Computed values

When AlCoNiPt in Pmm2, orthorhombic is calculated with EAM (force field), the bulk modulus is 153 GPa.
When ScSbSe3 in R3m is calculated with PET-OMAD-S+D3(BJ) (machine-learned potential), the bulk modulus is 43 GPa.
We ran GFN1-xTB (tight binding) on MoS₂Se₂W in P6̄m2, hexagonal and found that its bulk modulus is 54 GPa.
When Al₂CoNi in R3m, rhombohedral is calculated with PET-OMat-S (machine-learned potential), the bulk modulus is 130 GPa.
We ran r²SCAN on perovskite rubidium manganese trifluoride in Pm3̄m, cubic and found that its bulk modulus is 72 GPa. When RbMnF3 (Pm-3m) is measured, the bulk modulus is 68 GPa (cubic perovskite, adiabatic).
We ran PET-OMat-S (machine-learned potential) on FeLaO₆Sc₂ in R3, rhombohedral and found that its bulk modulus is 145 GPa.
When Pd₃Sn in Pm3̄m, cubic (in the unit cell of Ti₃Sn) is calculated with PBEsol (remark: doubtful: differences from other cells or methods may come from unequal k-meshes, smearings or other settings), the bulk modulus is 100 GPa.
We ran PET-OMat-S (machine-learned potential) on CCd₂Mn₆N in P4/mmm, tetragonal and found that its bulk modulus is 90 GPa.
When Br₃I₃Sc₂ in R3, rhombohedral is calculated with PBE+D3(BJ), the bulk modulus is 14 GPa.
When zinc blende gallium antimonide is calculated with LDA, the bulk modulus is 56 GPa. Experimentally, it has a bulk modulus of 55 GPa (cubic).
We ran MACE-MPA-0 (machine-learned potential) on IrCoGe2 in P21 and found that its bulk modulus is 123 GPa.
We ran SevenNet-0 (machine-learned potential) on CaRuO3 in Cmcm and found that its bulk modulus is 143 GPa.
When BiSbSe₂Te in R3m, rhombohedral is calculated with PET-OMAD-S+D3(BJ) (machine-learned potential), the bulk modulus is 48 GPa. Experimentally, BiSbSe2Te (alloy, R-3m) has a bulk modulus of 46.5 GPa (high-pressure X-ray diffraction).
We ran SevenNet-0 (machine-learned potential) on SSeSn₄Te₂ in C2/m, monoclinic and found that its bulk modulus is 39 GPa.
When S₂SeZn₃ in I4̄m2, tetragonal is calculated with PBE+D3(BJ), the bulk modulus is 72 GPa.
We ran r²SCAN on cubic STO in Pm3̄m, cubic and found that its bulk modulus is 189 GPa. As measured, it has a bulk modulus of 176 GPa (tausonite, powder, isothermal, static compression).
When AsGaIn₂Sb₂ in Imm2, orthorhombic is calculated with PBEsol, the bulk modulus is 49 GPa.
We ran MACE-MPA-0 (machine-learned potential) on mercuric sulfide in F4̄3m, cubic (in the unit cell of HgSe) and found that its bulk modulus is 26 GPa. Experiment gives unstrained HgS (α (cinnabar), P3121) a bulk modulus of 19.4 GPa (298 K).
We ran PBEsol on pyrite platinum diphosphide and found that its bulk modulus is 197 GPa.
When hcp elemental silver is calculated with r²SCAN, the bulk modulus is 102 GPa. In experiments on Ag (Fm-3m), the bulk modulus is 100 GPa (approximate value).
When VBr2 in P-3m1 is calculated with PET-OMat-S+D3(BJ) (machine-learned potential) (remark: not the ground state), the bulk modulus is 27 GPa. Experiment gives VBr2 (P-3m1) a bulk modulus of 23.9 GPa.
When CaNbO₂S in P4/mmm, tetragonal is calculated with LDA, the bulk modulus is 151 GPa.
When AsHgMg₂P in P3m1, trigonal is calculated with PET-OMAD-S (machine-learned potential), the bulk modulus is 60 GPa.
We ran rev-vdW-DF2 on diphosphorus trioxide in Fd3̄m, cubic and found that its bulk modulus is 8 GPa.
We ran PET-MAD-S 1.6 (machine-learned potential) on AuGeHf in I4/mmm, tetragonal and found that its bulk modulus is 145 GPa.
We ran LDA on wurtzite GaN in P63mc and found that its bulk modulus is 203 GPa. When it is measured, the bulk modulus is 207 GPa (wurtzite, single crystal, X-ray diffraction).
We ran PET-OMat-S (machine-learned potential) on wurtzite aluminum arsenide and found that its bulk modulus is 67 GPa. When AlAs (zincblende, F-43m) is measured, the bulk modulus is 74 GPa.
When CoPdPt in P3m1, trigonal is calculated with EAM (force field), the bulk modulus is 239 GPa.
We ran PET-OMat-S (machine-learned potential) on CNTiV in P3m1, trigonal and found that its bulk modulus is 274 GPa.
When MoTe₄W in P6̄m2, hexagonal is calculated with optB88-vdW, the bulk modulus is 37 GPa.
We ran PET-OMat-S (machine-learned potential) on Ba₂P₂Pb in Cmc2₁, orthorhombic and found that its bulk modulus is 31 GPa.
We ran r²SCAN on Hf3VN4 in Pm-3m (remark: doubtful) and found that its bulk modulus is 294 GPa.